r2SCAN+rVV10 with independent particles and HSE06's gap, where absorption reaches 1 per μm gives Cs2Ag3Br7 (Pm) (remark: by direct transitions alone, 0.12 eV above the indirect gap) an absorption onset (α = 1 μm⁻¹) of 2.01 eV.

HSE predicts that La2CrO6 (C2/c) has a computed E_g of 3.30 eV. Measurements on it find a band gap of 2.39 eV (powder, diffuse reflectance absorption edge).

PET-MAD, anharmonic (SCPH), static frequency at 300 K, on a structure that the potential relaxed and DFT didn't gives NaAlSe2 (I4/mcm) (temperature: 300) a static frequency of the lowest Γ-point optical phonon at room temperature from SCPH with a machine-learned potential of 62 1/cm.

r2SCAN+rVV10 gives Pb3Br4Cl10 (C2/m) a density ρ of 4.25 g/cm^3, an energy relative to competing phases of 67 meV/atom and an E_coh per atom of 2.44 eV atom⁻¹.

r²SCAN gives AuI (gold(I) iodide) (Cmme) a density ρ of 7.71 g/cm^3, an energy relative to competing phases of -31 meV/atom and an E_coh per atom of 2.43 eV atom⁻¹. As measured, AuI (P42/ncm) has a cohesive energy of 501 kJ/mol (heats of formation). As measured, AuI (tetragonal, P42/ncm) has a density of 8.25 g/cm³.

r²SCAN gives Cu2BeSiSe4 (I-4) a Debye sound velocity of 3.04 km/s, a maximum sound velocity over all directions of 5.34 km/s, a minimum acoustic velocity v_min over all propagation directions of 2.20 km/s, an acoustic impedance Z (polycrystal) of 25.4 MRayl and a Cahill's glass limit of the phonon thermal conductivity at room temperature of 0.74 W/m·K.

r2SCAN+rVV10 predicts that ZrNb2O6F2 (Cm) has a formation energy from the elements of -3.24 eV atom⁻¹.

r²SCAN gives OsAsP (P2/m) a formation energy from the elements of -0.40 eV atom⁻¹.

r2SCAN+rVV10 gives KCd3Cl7·4H2O (P21/m) a density ρ of 3.17 g/cm^3, an energy relative to competing phases of -7 meV/atom and an E_coh per atom of 3.25 eV atom⁻¹.

r²SCAN gives NaLiWO4 (Imma) a density ρ of 5.41 g/cm^3, an energy relative to competing phases of 31 meV/atom and an E_coh per atom of 5.49 eV atom⁻¹.

r²SCAN gives 6R-calcium digermanide (R-3m) a net spin moment of 0.00 μB/atom.

perturbation theory (r2SCAN) gives Th3P4 (thorium(IV) phosphide) (I-43d) a high-frequency dielectric constant used as input to AMSET of 18.8.

r2SCAN+rVV10 predicts that NaGaSeS (Fmmm) has a density ρ of 3.99 g/cm^3, an energy relative to competing phases of 23 meV/atom and an E_coh per atom of 3.53 eV atom⁻¹.

r²SCAN predicts that K2B2TeO6 (R-3m) has a volume of 13.3 Å³ per atom.

r2SCAN+rVV10 predicts that Cu2O (Pn-3m) has a density ρ of 6.28 g/cm^3, an energy relative to competing phases of 41 meV/atom and an E_coh per atom of 4.19 eV atom⁻¹. When it is measured, the density is 6.14 g/cm³ (298 K) and the cohesive energy is 1094.4 kJ/mol, or 3.7809 eV per atom (standard enthalpy of atomisation at 298 K).

HSE predicts that TlFeS2 (I-4m2) has a computed E_g of 1.66 eV.

r2SCAN+rVV10 gives MgPdBe4 (F-43m) a spin polarization of the current (negative for minority spin) of 0.0 %, a Fermi velocity of 3.80 10⁵ m/s, a minimum plasma frequency over all directions of 2.02 eV, a ρ × λ of 47.3 10⁻¹⁶ Ω m², a ρλ along the best axis of 47.3 10⁻¹⁶ Ω m² and a ρλ along the worst axis of 47.3 10⁻¹⁶ Ω m².

HSE predicts that YAuO2 (P63/mmc) has a computed E_g of 3.64 eV.

GGA-PBEsol gives Li2Nb3Si4 (Amm2) a volume of 14.1 Å³ per atom.

r2SCAN+rVV10 gives Rb3As2Cl9 (P-3m1) a volume of 27.6 Å³ per atom.

r2SCAN+rVV10 predicts that Hf2GeTe2 (P-3m1) has a volume of 26.2 Å³ per atom.

optB88-vdW gives clausthalite (lead selenide) a formation energy from the elements of -0.59 eV atom⁻¹. When it is measured, the formation enthalpy is -99.2 kJ/mol, or -0.514 eV per atom (give or take 0.031, by oxide-melt solution calorimetry).

r²SCAN predicts that TiP-type HfAs has a volume of 19.7 Å³ per atom.

r²SCAN predicts that ScNbGaC (P63mc) has a density ρ of 5.91 g/cm^3, an energy relative to competing phases of 32 meV/atom, an E_coh per atom of 5.91 eV atom⁻¹ and a total DOS at the Fermi energy of 0.27 per eV per atom.

HSE predicts that ScGaN2 (P3m1) has a computed minimum vertical gap between the valence and conduction bands of 3.76 eV.

derived from G₀W₀@r2SCAN predicts that K2NaInP2 (Ibam) has a computed G0W0 bandgap mismatch relative to a target of 2.3 eV of 0.07 eV.

r²SCAN gives rhombohedral perovskite lanthanum gallate (remark: without LO-TO splitting) a highest optical phonon frequency at Γ of 719 1/cm.

HSE predicts that Rb2SeBr2Cl4 (I4/mmm) has a computed minimum vertical gap between the valence and conduction bands of 3.07 eV.

GGA-PBEsol predicts that RhSn (P213) has a resistivity ρ at 300 K of 47.8 μΩ cm.

r2SCAN+rVV10 gives Sb2Se2S (R-3m) an electron band mass of 0.15 m_e.

strained cells' levels (r2SCAN, without spin-orbit coupling) gives KY2CuS4 (Cmcm) (temperature: 300, bands: hse06, carriers: holes, doping: 19) a valence-band deformation potential of 2.2 eV.

r2SCAN+rVV10 predicts that Rb2SnI2Br4 (I4/m) has a formation energy from the elements of -1.26 eV atom⁻¹.